Simulation summary

| Crystal | Symmetry | experiment | Method | Remark | Cell volume per atom [Å³/atom] |
|---|---|---|---|---|---|
| BaPdSe2 | Cmcm | - | WC | - | 28 |
| VAl5 | P6_322 | - | r2SCAN+D3(BJ) | - | 15 |
| HMnCl3 | P-1 | - | rVV10 | not the ground state | 21 |
| InAlS2Se | Cmc21 | - | HSE06+D3 | - | 24 |
| La3Pt2Ge4 | C2/m | - | GGA-PBEsol | - | 23 |
| YHf4Ru5 | P4/mmm | - | PET-OMAD-S (machine-learned potential) | - | 17 |
| praseodymium oxytelluride (Pr2O2Te) | I4/mmm | volume 21.16 Å³/atom (diffraction) | MACE-MPA-0 (machine-learned potential) | - | 22 |
| Co5Cu3Al2 | Pm | - | r²SCAN | doubtful | 12 |
| Pd2Cu2Sn | C2/m | - | GGA-PBEsol | - | 14 |
| VCr2Pt8 | Immm | - | MACE-MPA-0 (machine-learned potential) | - | 16 |
| BaSr3Pt4Te4 | C2/m | - | PET-MAD-S 1.6+D3(BJ) (machine-learned potential) | - | 27 |
| Ca2AuGa | P4/mmm | - | PET-OMat-S (machine-learned potential) | - | 24 |
| TaNi2Au | Fmmm | - | GGA-PBEsol | - | 14 |
| AgAu3Sn2Ti2Te8 | C2 | - | r²SCAN | - | 33 |
| SbScO3 | R3m | - | SevenNet-l3i5+D3(BJ) (machine-learned potential) | - | 15 |
| SrCaPtAu | F-43m | - | PET-OMAD-S (machine-learned potential) | - | 23 |
| LaBiO2IBr | Imm2 | - | rev-vdW-DF2 | - | 24 |
| cubic strontium titanate | Pm-3m | volume 11.85 Å³/atom (diffraction) | SCAN | - | 12 |
| Ir3Zn | P-6m2 | - | MACE-MPA-0 (machine-learned potential) | - | 14 |
| V3Cr5 | Im-3m | - | GGA-PBEsol | - | 12 |
| ZrPdSn | P6_3/mmc | ZrPdSn (F-43m): volume 21.05 Å³/atom (diffraction) | r²SCAN | - | 19 |
| zinc-blende beryllium selenide | - | - | HSE | - | 17 |
| TiTa2Nb3Ge3 | R3 | - | GGA-PBEsol | - | 18 |
| Ga2O3 | Pbcn | Ga2O3 (C2/m): volume 10.44 Å³/atom (273 K, diffraction) | r2SCAN+D3(BJ) | - | 9 |